| Compound | Symmetry | Method | V/N [Å3/atom] | experimental value |
|---|---|---|---|---|
| ZnSnSiO5 | Pnnm, no. 58 | r2SCAN+rVV10 | 12.8 | - |
| MnWO4 | I41md, no. 109 | r2SCAN+U | 11.7 | MnWO4 (P2/c): volume = 11.50 Å³/atom (diffraction) |
| YMo | P4/nmm, no. 129 | r²SCAN | 22.9 | - |
| ZnScGaZrN4 | Pc, no. 7 | r²SCAN | 13.2 | - |
| VWN3 | Pmc21, no. 26 | r2SCAN+rVV10 | 9.6 | - |
| Mg2Ga2O3 | P2/m, no. 10 | r²SCAN | 11.4 | - |
| MnAl2 | Immm, no. 71 | r²SCAN | 14.2 | - |
| SrZn2MoN4 | P213, no. 198 | r²SCAN | 14.2 | - |
| K3Ba3Fe8Co4As12 | Cmmm | r²SCAN | 21.1 | - |
| BaSr5Zr6(BO3)12 | C2, no. 5 | r²SCAN | 12.4 | - |
| CuHgPCl | C2/m, no. 12 | r2SCAN+rVV10 | 27.4 | - |
| KAl2SbO6 | Cm, no. 8 | r²SCAN | 11.7 | - |